Computed values

Within DD-r²SCANH, Se at the O position (2-fold site) in Ba$_{3}$CaGe$_{2}$O$_{8}$ [P-3m1] (on 1 of 16 sublattice sites) is found to have a theoretical largest energy gap near the Fermi level of 6.122 eV and a theoretical E$_{LUMO}$ − E$_{HOMO}$ of 6.122 eV.
Within HSE06+D3(BJ), Ge substituting for O (2-fold site) in CuSiO3 [Pmma] (1 in 24) (remark: not the ground state) is found to have a theoretical largest energy gap near the Fermi level of 1.887 eV, a theoretical E$_{LUMO}$ − E$_{HOMO}$ of 1.887 eV, a total spin moment m$_{s}$ of the cell of 8 μB and a maximum spin magnetic moment on a single atom of 0.751 μB. In experiments on undoped CuSiO3 (dehydrated dioptase, R-3), the band gap is 3.52 eV (powder, 300 K, UV-VIS reflectance).
Na at the Ta position (6-fold site) in epsilon-tantalum nitride [P-62m] (on 1 of 18 sublattice sites) was studied in DFT (PBEsol), where its near-Fermi-level density of states (DOS, window half-width ≈ 0.4 eV) equals 0.172 states/eV per atom.
Within r²SCAN+SOC, the (110) surface of CaAgGa$_{4}$ [C2/m] (15.3 Å slab) (remark: doubtful: it includes the strain energy of another functional's geometry) is found to have a surface energy of 0.8 J m⁻².
Within Stillinger-Weber (force field), the (100) surface of Hg2ZnTe3 [I-4m2] (11.2 Å film) is found to have a surface energy of 0.5 J m⁻².
Within PBEsol+SOC, MoCr [Cmmm] is found to have a near-Fermi-level density of states (DOS, window half-width ≈ 0.2 eV) of 0.767 states/eV per atom.
Zn at the Al position in SrNi$_{3}$Al$_{2}$ [P6/mmm] (on 1 of 12 sublattice sites) was studied in r²SCAN+SOC, where its near-Fermi-level density of states (DOS, window half-width ≈ 0.4 eV) equals 0.425 states/eV per atom.
Within r2SCAN meta-GGA, the (100) surface of ZrMo$_{4}$ [I4/m] (14.3 Å slab) is found to have an average nearest-neighbor distance ⟨d$_{NN}$⟩ of 2.684 Å, a slab thickness d between the centres of the outermost atoms of 12.99 Å and a closest atom–atom distance of 2.538 Å.
Within DFT (PBEsol), the (100) surface of PdPtGe [P4/nmm] (9.6 Å slab) (remark: doubtful) is found to have a near-Fermi-level density of states (DOS, window half-width ≈ 0.2 eV) of 0.385 states/eV per atom.
Within r2SCAN meta-GGA, the (110) surface of Mg$_{3}$ZnAl [C2/m] (8.4 Å slab) is found to have an average nearest-neighbor distance ⟨d$_{NN}$⟩ of 2.793 Å, a slab thickness d between the centres of the outermost atoms of 8.295 Å and a closest atom–atom distance of 2.694 Å.
Within Stillinger-Weber (force field), Zn$_{5}$TeS$_{2}$Se$_{2}$ [P1] is found to have a transverse elastic wave velocity in the polycrystal of 2.633 km s⁻¹ and a Debye temperature derived from elastic moduli of 309.1 K.
Within r2SCAN meta-GGA, vanadium at the Si position (site 1 of 2) in silica (SiO$_{2}$) [C2/c] (with 16.7% vanadium) is found to have a total spin moment m$_{s}$ of the cell of 1 μB and a maximum spin magnetic moment on a single atom of 0.789 μB.
Within r²SCAN+D3(BJ)+SOC, the (100) surface of ordered Cd$_{0.2}$Zn$_{0.8}$Te [I-4] (4.9 Å slab) (remark: doubtful: it includes the strain energy of another functional's geometry) is found to have a surface energy of 0.6 J m⁻².
The (11-20) surface of IrCo$_{7}$ [R-3m] (3.8 Å slab) was studied in DFT (PBEsol), where its magnetization M equals 1.6 μB per atom.
A (001) film of Hf2Ta3 (about 9 Å thick ({433} on the underlying cubic axes), with Ti for the outermost Hf) was studied in r2SCAN meta-GGA, where its near-Fermi-level density of states (DOS, window half-width ≈ 0.2 eV) equals 1.192 states/eV per atom.
Within HSEsol, the (110) surface of MgSc$_{2}$Fe [P4/mmm] (6.6 Å slab) is found to have a WF of 3.5 eV.